Relaxed structures from a DFT study of Bi on Dy's site in Dy2O3 (Ia-3)

They can include metastable forms and reference structures, such as a clean host or a free molecule. Learned potentials proposed many of the starting structures, and made any amorphous part.

A periodic cell (BiDy31O48), relaxed in HSE06:
80
Lattice="0 0 -10.5989 0 10.5989 0 10.5989 0 0" pbc="T T T"
Dy 2.668 8.269 -10.596
O 3.797 1.365 -9.563
O 6.796 3.924 -9.565
O 1.503 6.656 -9.56
O 9.057 9.198 -9.511
O 9.512 1.535 -9.215
O 1.047 3.788 -9.236
O 6.342 6.787 -9.234
O 4.271 9.094 -9.232
O 6.665 1.04 -9.107
O 3.932 4.251 -9.107
O 9.227 6.323 -9.107
O 1.394 9.504 -9.066
Dy 5.299 2.643 -8.299
Dy 10.59 7.928 -8.284
Dy 2.31 5.29 -7.957
Dy 7.606 5.29 -7.955
Dy 3.004 10.594 -7.95
Dy 8.278 0.005 -7.941
Dy 0.003 2.651 -7.606
Dy 5.306 7.942 -7.612
O 1.374 1.038 -6.812
O 9.228 4.252 -6.801
O 3.932 6.335 -6.809
O 6.671 9.551 -6.801
O 4.26 1.494 -6.677
O 6.344 3.792 -6.677
O 1.045 6.787 -6.677
O 9.557 9.094 -6.668
O 9.104 1.369 -6.338
O 1.503 3.923 -6.349
O 6.804 6.664 -6.349
O 3.807 9.219 -6.348
Dy 2.653 2.302 -5.311
Dy 7.95 2.989 -5.304
Dy 0.003 5.293 -5.308
Dy 5.302 5.293 -5.307
Dy 2.654 7.597 -5.31
Dy 7.952 8.286 -5.304
Dy 0.002 10.593 -5.306
Dy 5.302 10.593 -5.308
O 6.796 1.367 -4.267
O 3.801 3.923 -4.265
O 9.102 6.664 -4.265
O 1.502 9.218 -4.277
O 1.049 1.494 -3.944
O 9.559 3.8 -3.938
O 4.261 6.795 -3.937
O 6.344 9.093 -3.938
O 3.933 1.036 -3.813
O 6.673 4.252 -3.806
O 1.376 6.333 -3.813
O 9.231 9.549 -3.8
Dy 5.299 2.645 -3.003
Dy 0.002 7.936 -3.009
Dy 2.998 5.297 -2.659
Dy 8.294 5.297 -2.657
Dy 2.326 10.581 -2.673
Dy 7.601 10.593 -2.665
Dy 0.013 2.659 -2.331
Dy 5.306 7.943 -2.316
O 9.207 1.089 -1.553
O 1.378 4.262 -1.506
O 6.672 6.335 -1.508
O 3.942 9.548 -1.507
O 6.332 1.493 -1.382
O 4.261 3.799 -1.381
O 9.558 6.8 -1.378
O 1.097 9.049 -1.402
O 1.543 1.385 -1.097
O 9.102 3.933 -1.053
O 3.809 6.663 -1.05
O 6.809 9.222 -1.052
Dy 7.937 2.317 -0.019
Dy 2.659 2.995 -0.007
Dy 0.003 5.294 -0.007
Dy 5.302 5.293 -0.008
Dy 7.945 7.592 -0.007
Bi 0.002 10.591 -0.01
Dy 5.303 10.592 -0.007

A periodic cell (BiDy31O48, charge -1, net moment 1 μB), relaxed in HSE06:
80
Lattice="0 0 -10.5989 0 10.5989 0 10.5989 0 0" pbc="T T T"
Dy 5.298 0.005 -10.595
Dy 0.005 5.299 -10.596
Dy 2.683 8.257 -10.565
O 3.777 1.363 -9.554
O 1.509 6.629 -9.551
O 6.776 3.94 -9.55
O 9 9.174 -9.37
O 9.401 1.569 -9.196
O 1.046 3.778 -9.237
O 6.346 6.798 -9.229
O 4.291 9.106 -9.218
O 6.628 1.05 -9.091
O 3.923 4.25 -9.111
O 9.226 6.315 -9.106
O 1.404 9.402 -9.032
Dy 5.28 2.644 -8.289
Dy 10.584 7.927 -8.247
Dy 2.311 5.281 -7.957
Dy 7.606 5.295 -7.955
Dy 2.96 10.576 -7.966
Dy 8.256 0.036 -7.918
Dy 10.575 2.635 -7.64
Dy 5.311 7.953 -7.605
O 1.363 1.047 -6.823
O 9.225 4.259 -6.796
O 3.934 6.338 -6.806
O 6.663 9.555 -6.775
O 4.249 1.49 -6.677
O 6.337 3.795 -6.666
O 1.05 6.777 -6.661
O 9.557 9.099 -6.629
O 1.489 3.924 -6.352
O 9.105 1.383 -6.309
O 6.806 6.667 -6.34
O 3.805 9.226 -6.342
Dy 0.004 0.006 -5.302
Dy 5.301 0.002 -5.3
Dy 2.643 2.312 -5.32
Dy 7.952 2.996 -5.289
Dy 0.002 5.301 -5.298
Dy 5.301 5.301 -5.299
Dy 2.645 7.607 -5.306
Dy 7.956 8.296 -5.288
O 6.797 1.372 -4.254
O 3.794 3.935 -4.263
O 9.106 6.681 -4.251
O 1.495 9.227 -4.286
O 1.05 1.51 -3.972
O 9.554 3.826 -3.937
O 4.26 6.807 -3.934
O 6.349 9.107 -3.92
O 3.939 1.051 -3.824
O 6.666 4.261 -3.794
O 1.371 6.347 -3.804
O 9.23 9.569 -3.807
Dy 5.294 2.646 -2.994
Dy 0 7.972 -2.969
Dy 2.353 10.585 -2.674
Dy 7.63 0.001 -2.629
Dy 2.995 5.312 -2.648
Dy 8.295 5.313 -2.644
Dy 0.035 2.683 -2.344
Dy 5.312 7.957 -2.304
O 9.173 1.231 -1.6
O 1.382 4.292 -1.495
O 6.68 6.35 -1.494
O 3.971 9.559 -1.502
O 6.314 1.496 -1.374
O 4.258 3.805 -1.375
O 9.569 6.794 -1.37
O 1.23 9.001 -1.427
O 1.568 1.405 -1.199
O 9.098 3.972 -1.043
O 3.825 6.664 -1.046
O 6.793 9.231 -1.031
Bi 10.452 10.453 -0.149
Dy 7.926 2.354 -0.016
Dy 2.634 2.962 -0.025
Dy 5.3 5.302 0
Dy 7.972 7.632 -0.001

A periodic cell (BiDy31O48, charge -2), relaxed in HSE06 with forces of up to 0.13 eV/Å left:
80
Lattice="0 0 -10.5989 0 10.5989 0 10.5989 0 0" pbc="T T T"
Dy 5.278 0.015 -10.593
Dy 0.007 5.279 -10.584
Dy 5.306 5.322 -10.592
Dy 2.671 8.274 -10.529
O 6.771 3.948 -9.555
O 1.511 6.612 -9.554
O 3.774 1.376 -9.532
O 8.961 9.158 -9.341
O 1.069 3.775 -9.223
O 6.355 6.805 -9.232
O 4.312 9.114 -9.21
O 6.61 1.046 -9.09
O 9.313 1.696 -9.115
O 3.943 4.27 -9.097
O 9.226 6.312 -9.122
O 1.478 9.318 -8.915
Dy 5.284 2.649 -8.283
Dy 10.586 7.93 -8.235
Dy 2.318 5.285 -7.951
Dy 7.615 5.3 -7.964
Dy 2.965 10.574 -7.953
Dy 8.274 0.073 -7.929
Dy 10.574 2.65 -7.633
Dy 5.325 7.962 -7.609
O 1.376 1.068 -6.827
O 9.229 4.28 -6.777
O 3.939 6.349 -6.803
O 6.674 9.57 -6.779
O 4.268 1.503 -6.66
O 6.348 3.798 -6.662
O 1.047 6.773 -6.653
O 9.561 9.107 -6.642
O 9.115 1.39 -6.285
O 1.504 3.944 -6.331
O 6.804 6.664 -6.346
O 3.822 9.229 -6.323
Dy 0.016 0.008 -5.321
Dy 5.32 0.01 -5.294
Dy 2.648 2.317 -5.317
Dy 7.961 2.994 -5.275
Dy 0.008 5.308 -5.278
Dy 5.3 5.3 -5.299
Dy 2.636 7.616 -5.3
Dy 7.958 8.303 -5.312
O 3.797 3.938 -4.252
O 9.089 6.682 -4.251
O 1.479 9.226 -4.288
O 6.804 1.37 -4.245
O 1.046 1.512 -3.989
O 9.569 3.822 -3.926
O 4.254 6.806 -3.937
O 6.348 9.09 -3.92
O 9.209 9.587 -3.884
O 3.947 1.047 -3.829
O 6.663 4.254 -3.795
O 1.369 6.356 -3.795
Dy 5.299 2.636 -2.985
Dy 10.541 8.004 -2.955
Dy 2.366 10.589 -2.67
Dy 2.993 5.326 -2.64
Dy 8.303 5.289 -2.643
Dy 7.643 10.543 -2.599
Dy 0.071 2.672 -2.325
Dy 5.289 7.957 -2.299
O 9.154 1.26 -1.639
O 1.391 4.314 -1.485
O 6.682 6.35 -1.51
O 3.959 9.561 -1.495
O 6.31 1.478 -1.374
O 4.278 3.823 -1.371
O 9.587 6.716 -1.39
O 1.26 8.963 -1.445
O 1.691 1.483 -1.285
O 9.106 3.958 -1.039
O 3.821 6.675 -1.032
O 6.716 9.21 -1.014
Bi 10.176 10.179 -0.423
Dy 8.003 7.646 -0.059
Dy 7.93 2.366 -0.012
Dy 2.649 2.966 -0.026

A periodic cell (BiDy31O48, charge +2), relaxed in DD-RSH-CAM with forces of up to 0.15 eV/Å left:
80
Lattice="0 0 -10.5989 0 10.5989 0 10.5989 0 0" pbc="T T T"
Dy 7.924 2.308 -10.588
Dy 2.664 3.002 -10.555
O 9.209 9.309 -9.717
O 3.828 1.379 -9.558
O 6.813 3.925 -9.558
O 1.495 6.711 -9.552
O 9.71 1.389 -9.312
O 1.043 3.829 -9.222
O 6.346 6.811 -9.241
O 4.193 9.104 -9.23
O 1.288 9.711 -9.212
O 6.71 1.049 -9.105
O 3.925 4.254 -9.102
O 9.228 6.405 -9.107
Dy 5.312 2.662 -8.283
Dy 0.013 7.925 -8.293
Dy 3.001 0.045 -7.936
Dy 2.317 5.314 -7.939
Dy 7.612 5.318 -7.947
Dy 8.291 10.584 -7.928
Dy 0.045 2.666 -7.599
Dy 5.281 7.944 -7.614
O 1.378 1.044 -6.772
O 9.239 4.25 -6.815
O 3.919 6.354 -6.787
O 6.671 9.557 -6.817
O 4.253 1.499 -6.675
O 6.353 3.814 -6.682
O 1.042 6.814 -6.676
O 9.549 9.102 -6.714
O 9.103 1.37 -6.408
O 6.783 6.678 -6.356
O 3.785 9.239 -6.351
O 1.498 3.926 -6.347
Dy 10.597 -0.001 -5.302
Dy 2.661 2.318 -5.288
Dy 7.943 2.988 -5.32
Dy 5.298 5.299 -5.302
Dy 10.597 5.301 -5.302
Dy 2.653 7.612 -5.283
Dy 7.936 8.28 -5.319
Dy 5.298 10.597 -5.301
O 6.811 1.359 -4.254
O 9.096 6.673 -4.255
O 3.813 3.92 -4.247
O 1.493 9.229 -4.196
O 1.048 1.496 -3.89
O 9.556 3.784 -3.929
O 4.244 6.784 -3.923
O 6.345 9.097 -3.928
O 3.925 1.043 -3.787
O 6.677 4.244 -3.817
O 1.358 6.346 -3.789
O 9.217 9.554 -3.829
Dy 5.317 2.654 -2.989
Dy 10.554 7.931 -3.008
Dy 2.307 0.013 -2.676
Dy 2.986 5.282 -2.657
Dy 8.279 5.282 -2.665
Dy 7.593 10.555 -2.669
Dy 10.583 2.673 -2.309
Dy 5.281 7.937 -2.321
O 1.369 4.193 -1.497
O 6.672 6.346 -1.504
O 3.886 9.55 -1.499
O 9.308 0.884 -1.391
O 6.404 1.494 -1.372
O 4.249 3.786 -1.361
O 9.553 6.772 -1.383
O 0.884 9.21 -1.292
O 9.101 3.887 -1.052
O 3.783 6.673 -1.044
O 6.771 9.218 -1.047
O 1.389 1.289 -0.89
Bi 0.001 0.002 0
Dy 5.299 5.299 -0.004
Dy 10.597 5.299 -0.003
Dy 7.931 7.593 -0.046
Dy 2.673 8.292 -0.017
Dy 5.298 10.598 -0.003

A periodic cell (BiDy31O48, charge +1, net moment 1 μB), relaxed in DD-RSH-CAM:
80
Lattice="0 0 -10.5989 0 10.5989 0 10.5989 0 0" pbc="T T T"
Dy 2.663 2.996 -10.583
O 3.815 1.371 -9.56
O 6.806 3.922 -9.563
O 1.499 6.682 -9.558
O 9.137 9.252 -9.615
O 9.609 1.459 -9.267
O 1.048 3.807 -9.23
O 6.348 6.797 -9.24
O 4.234 9.098 -9.235
O 6.691 1.042 -9.109
O 3.931 4.248 -9.106
O 9.231 6.364 -9.111
O 1.343 9.601 -9.143
Dy 5.31 2.649 -8.294
Dy 0.008 7.926 -8.293
Dy 2.316 5.302 -7.952
Dy 7.613 5.301 -7.956
Dy 3.004 0.017 -7.946
Dy 8.29 10.589 -7.938
Dy 0.026 2.654 -7.605
Dy 5.293 7.941 -7.617
O 1.379 1.04 -6.795
O 9.236 4.248 -6.81
O 3.927 6.343 -6.797
O 6.674 9.549 -6.812
O 4.257 1.494 -6.679
O 6.353 3.802 -6.682
O 1.046 6.797 -6.678
O 9.552 9.095 -6.695
O 9.106 1.366 -6.376
O 1.503 3.922 -6.353
O 6.794 6.669 -6.358
O 3.799 9.227 -6.353
Dy 2.657 2.307 -5.299
Dy 7.951 2.983 -5.315
Dy 0.003 5.293 -5.307
Dy 5.303 5.294 -5.307
Dy 2.654 7.605 -5.299
Dy 7.946 8.278 -5.314
Dy 0.003 10.592 -5.308
Dy 5.302 10.592 -5.307
O 6.804 1.361 -4.262
O 3.812 3.918 -4.258
O 9.101 6.664 -4.262
O 1.498 9.222 -4.237
O 1.051 1.491 -3.918
O 9.559 3.789 -3.935
O 4.251 6.784 -3.932
O 6.347 9.092 -3.936
O 3.931 1.038 -3.803
O 6.677 4.243 -3.816
O 1.37 6.338 -3.804
O 9.225 9.547 -3.82
Dy 5.311 2.646 -2.995
Dy 10.579 7.932 -3.011
Dy 2.992 5.285 -2.659
Dy 8.287 5.286 -2.663
Dy 2.317 10.597 -2.676
Dy 7.598 10.57 -2.669
Dy 10.598 2.662 -2.32
Dy 5.294 7.937 -2.322
O 9.261 0.986 -1.472
O 1.375 4.224 -1.503
O 6.673 6.339 -1.508
O 3.914 9.544 -1.505
O 6.372 1.489 -1.379
O 4.256 3.79 -1.373
O 9.556 6.781 -1.385
O 0.995 9.128 -1.348
O 9.104 3.905 -1.057
O 3.798 6.665 -1.051
O 6.789 9.216 -1.054
O 1.467 1.334 -1
Dy 7.933 2.308 -0.004
Dy 0.002 5.293 -0.008
Dy 5.302 5.293 -0.008
Dy 7.941 7.589 -0.031
Dy 2.671 8.28 -0.011
Bi 0.003 10.593 -0.007
Dy 5.302 10.593 -0.009

A periodic cell (BiDy31O48), relaxed in DD-RSH-CAM:
80
Lattice="0 0 -10.5989 0 10.5989 0 10.5989 0 0" pbc="T T T"
Dy 2.666 8.27 -10.597
O 3.801 1.366 -9.562
O 6.794 3.923 -9.562
O 1.5 6.658 -9.558
O 9.066 9.201 -9.514
O 9.516 1.526 -9.218
O 1.048 3.792 -9.235
O 6.345 6.785 -9.233
O 4.267 9.097 -9.231
O 6.667 1.042 -9.11
O 3.931 4.249 -9.11
O 9.227 6.327 -9.11
O 1.39 9.508 -9.076
Dy 5.299 2.643 -8.297
Dy 10.591 7.929 -8.284
Dy 2.312 5.29 -7.957
Dy 7.608 5.29 -7.955
Dy 3.001 10.595 -7.952
Dy 8.278 0.004 -7.943
Dy 0.004 2.649 -7.609
Dy 5.305 7.942 -7.614
O 1.375 1.039 -6.808
O 9.228 4.249 -6.8
O 3.931 6.338 -6.806
O 6.673 9.548 -6.799
O 4.257 1.491 -6.679
O 6.346 3.795 -6.678
O 1.048 6.786 -6.678
O 9.556 9.096 -6.67
O 1.5 3.922 -6.351
O 6.801 6.665 -6.351
O 3.809 9.219 -6.352
O 9.106 1.369 -6.342
Dy 2.653 2.304 -5.311
Dy 7.95 2.987 -5.305
Dy 0.003 5.293 -5.308
Dy 5.302 5.293 -5.308
Dy 2.654 7.599 -5.31
Dy 7.952 8.284 -5.304
Dy 0.002 10.593 -5.306
Dy 5.302 10.593 -5.308
O 6.794 1.367 -4.264
O 3.804 3.922 -4.263
O 9.105 6.665 -4.263
O 1.499 9.218 -4.273
O 1.051 1.491 -3.942
O 9.557 3.802 -3.937
O 4.258 6.792 -3.936
O 6.346 9.096 -3.937
O 3.932 1.039 -3.815
O 6.674 4.25 -3.809
O 1.376 6.337 -3.815
O 9.23 9.547 -3.804
Dy 5.299 2.645 -3.001
Dy 0.001 7.937 -3.006
Dy 2.995 5.297 -2.659
Dy 8.293 5.297 -2.657
Dy 2.325 10.582 -2.671
Dy 7.604 10.592 -2.663
Dy 0.012 2.658 -2.331
Dy 5.306 7.943 -2.317
O 9.21 1.086 -1.544
O 1.378 4.258 -1.504
O 6.673 6.337 -1.505
O 3.94 9.546 -1.505
O 6.336 1.49 -1.382
O 4.258 3.801 -1.382
O 9.556 6.796 -1.379
O 1.094 9.058 -1.399
O 1.534 1.381 -1.093
O 9.105 3.931 -1.055
O 3.811 6.664 -1.053
O 6.805 9.221 -1.053
Dy 7.939 2.316 -0.018
Dy 2.657 2.992 -0.006
Dy 0.003 5.294 -0.007
Dy 5.302 5.293 -0.008
Dy 7.946 7.595 -0.008
Bi 0.002 10.59 -0.01
Dy 5.303 10.592 -0.007

A periodic cell (BiDy31O48, charge -1, net moment 1 μB), relaxed in DD-RSH-CAM with forces of up to 0.13 eV/Å left:
80
Lattice="0 0 -10.5989 0 10.5989 0 10.5989 0 0" pbc="T T T"
Dy 5.298 0.004 -10.596
Dy 0.004 5.299 -10.597
Dy 7.971 7.634 -10.597
Dy 2.678 8.259 -10.569
O 3.78 1.365 -9.553
O 6.774 3.938 -9.549
O 1.506 6.631 -9.55
O 9.015 9.181 -9.38
O 9.401 1.563 -9.197
O 1.048 3.781 -9.236
O 6.348 6.796 -9.228
O 4.286 9.107 -9.219
O 6.63 1.052 -9.094
O 3.922 4.247 -9.113
O 9.226 6.318 -9.107
O 1.403 9.402 -9.038
Dy 5.281 2.643 -8.29
Dy 10.585 7.929 -8.248
Dy 2.311 5.282 -7.958
Dy 7.607 5.295 -7.955
Dy 2.959 10.576 -7.968
Dy 8.258 0.032 -7.922
Dy 10.575 2.633 -7.641
Dy 5.311 7.954 -7.607
O 1.364 1.048 -6.82
O 9.224 4.256 -6.795
O 3.933 6.341 -6.804
O 6.665 9.553 -6.774
O 4.246 1.488 -6.678
O 6.34 3.797 -6.667
O 1.052 6.775 -6.663
O 9.556 9.101 -6.632
O 1.487 3.923 -6.354
O 9.106 1.382 -6.314
O 6.804 6.668 -6.343
O 3.806 9.225 -6.345
Dy 0.003 0.005 -5.302
Dy 5.301 0.002 -5.3
Dy 2.642 2.312 -5.319
Dy 7.953 2.994 -5.289
Dy 0.001 5.301 -5.299
Dy 5.301 5.302 -5.299
Dy 2.645 7.608 -5.306
Dy 7.956 8.296 -5.289
O 6.795 1.373 -4.253
O 3.796 3.934 -4.26
O 1.493 9.227 -4.283
O 9.109 6.683 -4.248
O 1.051 1.507 -3.97
O 9.552 3.827 -3.935
O 4.258 6.805 -3.933
O 6.352 9.11 -3.918
O 3.937 1.052 -3.826
O 6.667 4.258 -3.796
O 1.372 6.348 -3.805
O 9.229 9.566 -3.808
Dy 5.294 2.646 -2.993
Dy 0.003 7.972 -2.967
Dy 2.351 10.586 -2.672
Dy 7.633 0.004 -2.629
Dy 2.994 5.312 -2.647
Dy 8.295 5.312 -2.644
Dy 0.032 2.679 -2.342
Dy 5.311 7.957 -2.304
O 9.18 1.221 -1.586
O 1.381 4.287 -1.494
O 6.682 6.353 -1.491
O 3.968 9.557 -1.5
O 6.317 1.494 -1.374
O 4.256 3.806 -1.376
O 9.565 6.793 -1.371
O 1.22 9.015 -1.42
O 1.563 1.404 -1.199
O 9.1 3.969 -1.044
O 3.826 6.666 -1.048
O 6.792 9.23 -1.035
Bi 10.461 10.462 -0.14
Dy 7.928 2.352 -0.015
Dy 2.632 2.96 -0.025
Dy 5.299 5.302 0

A periodic cell (BiDy31O48, charge -2), relaxed in DD-RSH-CAM with forces of up to 0.18 eV/Å left:
80
Lattice="0 0 -10.5989 0 10.5989 0 10.5989 0 0" pbc="T T T"
Dy 5.278 0.015 -10.596
Dy 0.004 5.279 -10.585
Dy 5.305 5.322 -10.59
Dy 2.672 8.273 -10.532
O 6.767 3.949 -9.55
O 1.508 6.611 -9.556
O 3.776 1.377 -9.532
O 8.977 9.162 -9.346
O 1.068 3.776 -9.223
O 6.358 6.807 -9.23
O 4.31 9.116 -9.211
O 6.61 1.044 -9.093
O 9.301 1.698 -9.108
O 3.94 4.267 -9.096
O 9.223 6.317 -9.121
O 1.489 9.305 -8.908
Dy 5.285 2.648 -8.286
Dy 10.592 7.927 -8.235
Dy 2.314 5.285 -7.952
Dy 7.613 5.3 -7.963
Dy 2.967 10.575 -7.952
Dy 8.272 0.07 -7.928
Dy 10.574 2.65 -7.632
Dy 5.321 7.961 -7.608
O 1.377 1.069 -6.824
O 9.227 4.279 -6.776
O 3.937 6.348 -6.801
O 6.673 9.564 -6.777
O 4.266 1.504 -6.661
O 6.347 3.8 -6.664
O 1.05 6.769 -6.652
O 9.557 9.105 -6.647
O 9.116 1.39 -6.289
O 1.504 3.941 -6.334
O 6.803 6.667 -6.349
O 3.823 9.229 -6.322
Dy 0.015 0.005 -5.322
Dy 5.321 0.011 -5.296
Dy 2.648 2.315 -5.316
Dy 7.96 2.993 -5.279
Dy 0.01 5.306 -5.279
Dy 5.302 5.303 -5.298
Dy 2.637 7.614 -5.3
Dy 7.956 8.304 -5.306
O 3.8 3.937 -4.253
O 9.094 6.682 -4.252
O 1.479 9.223 -4.284
O 6.806 1.371 -4.242
O 1.044 1.509 -3.99
O 9.564 3.824 -3.927
O 4.252 6.804 -3.934
O 6.347 9.094 -3.919
O 9.21 9.587 -3.887
O 3.948 1.051 -3.833
O 6.666 4.253 -3.797
O 1.37 6.359 -3.794
Dy 5.299 2.638 -2.987
Dy 10.539 8.004 -2.953
Dy 2.366 10.592 -2.674
Dy 2.992 5.322 -2.64
Dy 8.303 5.295 -2.643
Dy 7.646 10.54 -2.597
Dy 0.069 2.673 -2.328
Dy 5.294 7.957 -2.297
O 9.16 1.255 -1.623
O 1.389 4.312 -1.484
O 6.681 6.349 -1.506
O 3.954 9.557 -1.496
O 6.315 1.479 -1.377
O 4.278 3.825 -1.372
O 9.586 6.714 -1.39
O 1.255 8.979 -1.44
O 1.695 1.492 -1.298
O 9.105 3.954 -1.043
O 3.823 6.674 -1.037
O 6.713 9.211 -1.014
Bi 10.179 10.179 -0.422
Dy 8.004 7.648 -0.061
Dy 7.925 2.367 -0.009
Dy 2.649 2.969 -0.026
